DFT results

MgInSnBi (P4mm) / HSE (remark: doubtful) / mean Fermi speed 9.754 10⁵ m/s
Ca4PdAu2Ag (R-3m), (11-20) surface, 10.1 Å film / r²SCAN / density of electronic states g(E) within roughly 0.2 eV on either side of the Fermi level 0.591 states/eV per atom
BiGaO3 (Pnma), (001) surface, 10.8 Å film / DFT-LDA (remark: doubtful: the cells may differ in a second way, such as a distortion that only some of them made, so their differences needn't come from the stated change) / ionization potential 5.0 eV
Ta5NbAs3P3 (P3m1), neutral As vacancy (site 2 of 3), 36-atom cell / HSE / density of electronic states g(E) within roughly 0.4 eV on either side of the Fermi level 0.208 states/eV per atom
In2Ga4Te5Se (Cm), sheet, 2 layers / HSE06+D3(BJ) / CBM effective mass 0.25 m₀
disodium peroxide (NaO) (#64), (110)-oriented surface, 10.7 Å thick layer / r2SCAN+D3(BJ)-ATM / surface energy σ 0.8 J m-2
TiAgF6 (#2) / r²SCAN / a-axis length 5.070 Å / cell length b 5.198 Å / unit-cell parameter c 5.502 Å; vs expt.: a = 5.16, b = 5.161, c = 5.675 Å (powder, on the paper's own axes)
LaRhSn5 (#123) / optPBE-vdW / density of electronic states g(E) within roughly 0.4 eV on either side of the Fermi level 0.516 states/eV per atom
Sn3Si4 (#12), neutral tin on the silicon site (Sn_Si) (site 4 of 4), 42-atom supercell / HSE / density of electronic states g(E) within roughly 0.4 eV on either side of the Fermi level 0.011 states/eV per atom
ScPtNiSn (#216), (110)-oriented surface, 9.0 Å thick layer / SOGGA / density of electronic states g(E) within roughly 0.2 eV on either side of the Fermi level 0.662 states/eV per atom
Mg14CuBi (P-6m2), Mn substituting for Mg (next to 12 Mg), 1 in 28 / GGA-PBEsol / density of electronic states g(E) within roughly 0.4 eV on either side of the Fermi level 0.449 states/eV per atom / spin polarisation in the vicinity of the Fermi level -10.56 % / cell spin magnetic moment 3.106 Bohr magnetons / maximum atom-resolved spin moment 3.681 Bohr magnetons
TiPtAu (P4/nmm), (101) surface, 9.3 Å film / HSE / calculated bandgap 0.0 eV
RbNaAgSb (#11), neutral silver on the antimony site (Ag_Sb), 32-atom supercell / HSE (remark: doubtful) / calculated maximum bandgap in the neighbourhood of the Fermi energy 0.431 eV / cell spin magnetic moment 0.250 Bohr magnetons / maximum atom-resolved spin moment 0.013 Bohr magnetons
ordered BaGeAs0.5P1.5 (#5) / r2SCAN+D3(BJ) (remark: doubtful: it includes the strain energy of another functional's geometry) / mixing energy relative to BaGeP2 and BaGeAs2 in the I-42d structure 1.847 meV per atom
K2SiH6 (P-3m1), (11-20) surface, 5.3 Å film / DFT-LDA / calculated lowest direct band-gap energy E_dir 1.532 eV
Ag3Sc2AlO6 (#12) / GGA-PBEsol / static k value 13
RuIr2Co (#139), (100)-oriented surface, 3.7 Å thick layer / HSE / calculated bandgap 0.0 eV
BaYAgSSe2 (#63), phosphorus dopant on a selenium site (P_Se), on 1 of 12 sublattice sites / vdW-DF3-opt2 / calculated maximum bandgap in the neighbourhood of the Fermi energy 1.241 eV / calculated HOMO-LUMO gap 0.000 eV
Zr2TiC (#187), phosphorus dopant on a carbon site (P_C), on 1 of 8 sublattice sites / MS-B86bl (remark: doubtful: it includes the strain energy of another functional's geometry) / ΔE_sub 0.2 eV
Co6PtNi2Al3 (#2), iron dopant on a nickel site (Fe_Ni), on 1 of 4 sublattice sites / MACE-MPA-0 (machine-learned potential) / ΔE_sub 0.0 eV
8H-ZnS (P63mc), Nb substituting for Zn (site 2 of 4), 1 in 24 / HSE (remark: doubtful: the moment doesn't fit the electron count, so bands are partly filled on this k-mesh) / calculated maximum bandgap in the neighbourhood of the Fermi energy 1.266 eV / calculated HOMO-LUMO gap 0.000 eV / cell spin magnetic moment 1.5 Bohr magnetons / maximum atom-resolved spin moment 1.023 Bohr magnetons; vs expt.: undoped ZnS (8H, P63mc): band gap 3.83 eV
Ca3Mn6S2I16 (#12), near pair / HSE / calculated maximum bandgap in the neighbourhood of the Fermi energy 1.507 eV / calculated HOMO-LUMO gap 1.113 eV / cell spin magnetic moment 28 Bohr magnetons / maximum atom-resolved spin moment 4.548 Bohr magnetons
PbFCl-type yttrium oxide chloride, (100)-oriented surface, 5.8 Å thick layer / GGA-PBEsol / E_vac − E_CBM 2.0 eV
MgAgAs-type TiPtGe, rhodium dopant on a titanium site (Rh_Ti), on 1 of 8 sublattice sites / r²SCAN / ΔE_sub 4.0 eV
Sr4PbO5 (#79) / HSE / calculated maximum bandgap in the neighbourhood of the Fermi energy 3.747 eV / calculated HOMO-LUMO gap 3.747 eV
Nb2NiGe2 (#12), (100)-oriented surface, 4.3 Å thick layer / GGA-PBEsol / WF 4.3 eV
HfTaGe (P4/nmm), (100) surface, 9.5 Å film / HSE (remark: doubtful: it includes the strain energy of another functional's geometry) / surface energy σ 2.5 J m-2
AgCu3 (#74), (001)-oriented surface, 7.4 Å thick layer / PET-OMat-S (machine-learned potential) / surface energy σ 1.0 J m-2
BaCrS2 (#129) / mBEEF / maximum atom-resolved spin moment 3.593 Bohr magnetons
Hf2Zr3C5 (C2/m) / SevenNet-0 (machine-learned potential) (remark: without LO-TO splitting) / highest optical phonon frequency at Γ 628 cm^-1
BaPdAlSi2 (#119), (100)-oriented surface, 6.4 Å thick layer / GGA-PBEsol / density of electronic states g(E) within roughly 0.2 eV on either side of the Fermi level 0.563 states/eV per atom
Zr2N2O (#12), (010)-oriented surface, 8.5 Å thick layer / HSE12s / calculated lowest direct band-gap energy E_dir 2.577 eV